DFT results

formula, space group, method, remark, volume [Å³/atom], experimental value
NiNb2O6, Pbcn, DFT-HSE06, -, 11.2, volume = 11.16 Å³/atom (diffraction)
kesterite Cu2ZnGeS4, I-4, MS2, -, 18.5, -
orthorhombic dipotassium chromate (K2CrO4), Pnma, BEEF-vdW, -, 18.2, volume = 16.84 Å³/atom (diffraction)
Mo2S3, P21/m, rVV10, -, 17.2, volume = 16.48 Å³/atom (diffraction)
eta-Ti4Ni2O, -, vdW-DF3-opt2, -, 12.7, volume = 12.98 Å³/atom (diffraction)
monoclinic KSb5S8, Pc, MS2, -, 26.3, -
L12-ordered Fe3Pt, -, LAK, -, 13.9, volume = 12.97 Å³/atom (diffraction)
α-magnesium dihydride, P42/mnm, DFT-r2SCAN, -, 10.0, volume = 10.27 Å³/atom (diffraction)
monoclinic gold monoselenide (AuSe), C2/m, RPBE, it relaxed far from the starting structure, 41.4, volume = 23.02 Å³/atom (diffraction)
alpha-quartz-type GaAsO4, P3121, revPBE, -, 15.3, "volume = 13.61 Å³/atom (173 K, diffraction)"
Na2IrO3, C2/m, revTPSS, -, 11.4, -
rock-salt lithium bromide, Fm-3m, DFT-r2SCAN, -, 20.6, volume = 20.81 Å³/atom (diffraction)
monoclinic sodium trihydrogen selenite (NaH3Se2O6), P21/c, RPBE, it relaxed far from the starting structure, 15.4, -
monoclinic dipotassium disilicate (K2Si2O5), Cc, r²SCAN+D3, -, 15.0, "volume = 15.15 Å³/atom (150 K, diffraction)"
C15 ZrCo2, Fd-3m, DFT (LDA), -, 12.8, volume = 13.89 Å³/atom (diffraction)
spinel MnFe2O4, Fd-3m, AM05, -, 10.3, volume = 10.96 Å³/atom (diffraction)
hexagonal Y5Sn3, P63/mcm, BLYP, -, 29.8, volume = 28.03 Å³/atom (diffraction)
SrMg3SiN4, I41/a, r²SCAN+D4, -, 12.4, "volume = 12.40 Å³/atom (293 K, diffraction)"
skutterudite cobalt triarsenide, -, DFT-PBE, -, 17.7, volume = 17.20 Å³/atom (diffraction)
monoclinic CsSbS2, P21/c, LAK, -, 35.3, volume = 32.64 Å³/atom (diffraction)
Mg2Cu, Fddd, DFT-r2SCAN, -, 17.6, volume = 18.22 Å³/atom (diffraction)
lacunar spinel GaV4Se8, F-43m, DFT-PBEsol, -, 19.5, volume = 20.02 Å³/atom (diffraction)
tetragonal Tl2CdSnSe4, I-42m, optB86b-vdW, -, 28.0, -
orthorhombic Ba2SmInSe5, Cmc21, r²SCANh, -, 30.8, "volume = 29.67 Å³/atom (153 K, diffraction)"
α-cobalt diiodide, P-3m1, DFT-HSE06, -, 35.3, -
LaPO4, P21/c, RPBE, -, 13.7, volume = 12.66 Å³/atom (diffraction)
Cs2AgInCl6 double perovskite, Fm-3m, optB86b-vdW, -, 28.6, "volume = 28.68 Å³/atom (213 K, diffraction)"
NaH, Fm-3m, optB86b-vdW, -, 13.9, volume = 14.53 Å³/atom (diffraction)
ScAg2, I4/mmm, HSE06+D3, -, 17.6, -
TiAl3-type TaPd3, -, revPBE+D3, -, 14.8, volume = 15.01 Å³/atom (diffraction)
tetragonal Hf3Si2, P4/mbm, DFT-PBE, -, 18.1, -
hexagonal V2CAs, P63/mmc, BLYP, -, 12.5, -